Computed values

Task: estimate the GFN1-xTB (tight binding) result for rhombohedral Al2 As1 P1 (space group R3m, No. 160).
Answer: average volume per atom 21.4 A^3/atom

Experiment gives Bi (R-3m) a volume of 34.99 Å³/atom (4 K, diffraction).
Q: What does GGA-PBEsol give for rhombohedral Bi (space group R-3m)?
A: The average volume per atom is 34.4 A^3/atom.